Simulation summary

δ-Al3Ni2 (-1% uniaxial strain along [11-20]) was studied in MACE-MPA-0 (machine-learned potential), where its minimum optical phonon frequency ω_min at the Γ point (imaginary modes negative) equals 181.5 1/cm.
RbBrF2 (R-3m) (-2.25% biaxial strain in the (0001) plane) was studied in vdW-DF-cx, where its minimum optical phonon frequency ω_min at the Γ point (imaginary modes negative) equals 82.27 1/cm.
Rb4MgP2 (R-3m) was studied in MACE-MPA-0 (machine-learned potential), where its minimum optical phonon frequency ω_min at the Γ point (imaginary modes negative) equals 34.74 1/cm.
HfSnO4 (Cmmm) was studied in PET-OMAD-S (machine-learned potential), where its minimum optical phonon frequency ω_min at the Γ point (imaginary modes negative) equals 46.67 1/cm.
ordered Ga0.2Al0.8Sb (Cm) was studied in PET-OMat-S+D3(BJ) (machine-learned potential), where its minimum optical phonon frequency ω_min at the Γ point (imaginary modes negative) equals 51.58 1/cm.
Within PET-MAD-S 1.6+D3(BJ) (machine-learned potential), In2AsPSe8 (P1) is found to have a minimum optical phonon frequency ω_min at the Γ point (imaginary modes negative) of 40.30 1/cm.
Within DFT (PBEsol), Na3UO4 (I4/mmm) is found to have a minimum optical phonon frequency ω_min at the Γ point (imaginary modes negative) of -62.48 1/cm.
ordered KBa0.5Sr0.5I3 (R3) was studied in DFT (r2SCAN), where its minimum optical phonon frequency ω_min at the Γ point (imaginary modes negative) equals 28.00 1/cm, its one-third of the trace of the high-frequency dielectric tensor equals 2.904, its directionally averaged long-wavelength refractive index equals 1.704 and its Δn (ne − no) equals 0.000.
MoPt2-type VPt2 (-1.5% biaxial strain in the (010) plane) was studied in SG4, where its minimum optical phonon frequency ω_min at the Γ point (imaginary modes negative) equals 112.0 1/cm.
Within r2SCAN+D3(BJ)-ATM, cubic BaZrO3 (+1.5% shear strain between [110] and [001]) is found to have a minimum optical phonon frequency ω_min at the Γ point (imaginary modes negative) of 101.0 1/cm, a one-third of the trace of the high-frequency dielectric tensor of 4.485 and a directionally averaged long-wavelength refractive index of 2.118. Measurements on unstrained BaZrO3 (Pm-3m) find an electronic permittivity of 4.
Within DFT (PBEsol), TaRhAgCu (F-43m) is found to have a minimum optical phonon frequency ω_min at the Γ point (imaginary modes negative) of 129.4 1/cm.
Within DFT (PBEsol), Ti2SnN (P63/mmc) is found to have a minimum optical phonon frequency ω_min at the Γ point (imaginary modes negative) of 70.40 1/cm, a phonon-induced electrical resistivity parallel to the basal plane at room temperature of 17.77 μΩ-cm, a 300 K lattice-scattering resistivity along c of 53.36 μΩ-cm, an electron-phonon mass enhancement parameter λ of 0.468 and an average distance an electron travels between collisions at room temperature of 5.021 nm.
delafossite PtCoO2 (-1.5% biaxial strain in the (10-10) plane) was studied in PET-OMat-S (machine-learned potential), where its minimum optical phonon frequency ω_min at the Γ point (imaginary modes negative) equals 157.6 1/cm.
Within DFT (r2SCAN), SrAg4P2 (R-3m) is found to have a minimum optical phonon frequency ω_min at the Γ point (imaginary modes negative) of 36.89 1/cm.
Within DFT (PBEsol), YZrInAl (P4mm) is found to have a minimum optical phonon frequency ω_min at the Γ point (imaginary modes negative) of 122.5 1/cm.
Within PET-OMat-S (machine-learned potential), Pt4GeSi (P4/mmm) is found to have a minimum optical phonon frequency ω_min at the Γ point (imaginary modes negative) of 71.12 1/cm.
InB4NP4 (R3m) was studied in DFT (PBEsol), where its minimum optical phonon frequency ω_min at the Γ point (imaginary modes negative) equals 82.53 1/cm.
ilmenite-type NaMnCl3 (-1.5% biaxial strain in the (11-20) plane) was studied in hybrid DFT (HSE06), where its minimum optical phonon frequency ω_min at the Γ point (imaginary modes negative) equals 85.93 1/cm.
Within DFT (PBEsol), La2PdZn (Amm2) is found to have a minimum optical phonon frequency ω_min at the Γ point (imaginary modes negative) of 65.87 1/cm.
Ag2Na3H5 (C2/m) was studied in PET-MAD-S 1.6 (machine-learned potential), where its minimum optical phonon frequency ω_min at the Γ point (imaginary modes negative) equals -513.2 1/cm.
V2Pd (P4/nmm) was studied in DFT (r2SCAN), where its minimum optical phonon frequency ω_min at the Γ point (imaginary modes negative) equals 83.34 1/cm.
Within MACE-MPA-0+D3(BJ) (machine-learned potential), Sb2Se2Te (R-3m) (+3% shear strain between [11-20] and [0001]) is found to have a minimum optical phonon frequency ω_min at the Γ point (imaginary modes negative) of 58.02 1/cm.
CaF2 (Fm-3m) (-1.5% uniaxial strain along [110]) was studied in DFT (r2SCAN), where its minimum optical phonon frequency ω_min at the Γ point (imaginary modes negative) equals 255.1 1/cm, its average κL at room temperature equals 11.20 W/mK and its directionally averaged lattice thermal conductivity at room temperature without isotope scattering equals 11.27 W/mK. In the lab, unstrained CaF2 (Fm-3m) shows a thermal conductivity of 9.7 W/(m K) (295 K, two-strip method).
LaY2NC2 (P-3m1) (-2% biaxial strain in the (0001) plane) was studied in PET-OMAD-S (machine-learned potential), where its minimum optical phonon frequency ω_min at the Γ point (imaginary modes negative) equals 77.01 1/cm.